DFT results

Calculations on CdZn2O3 (space group Cm) with HSE06@PBE yield a calculated minimum direct energy gap of 1.566 eV.
Calculations on ZrSiC$_2$ (space group R3m, rhombohedral) (+2.25% [0001] uniaxial strain) with WC yield a calculated minimum direct energy gap of 0.917 eV.
Calculations on 1T-HfSe2 (space group P-3m1) (+0.5% biaxial strain in the (0001) plane) with GW (G0W0@PBE) yield a calculated minimum direct energy gap of 2.076 eV. As measured, unstrained HfSe2 (1T, P-3m1) has a smallest direct gap of 2.02 eV (reflectivity).
Calculations on Ti$_2$LaKO$_6$ (space group Amm2, orthorhombic) with PBE0 yield a calculated minimum direct energy gap of 4.226 eV.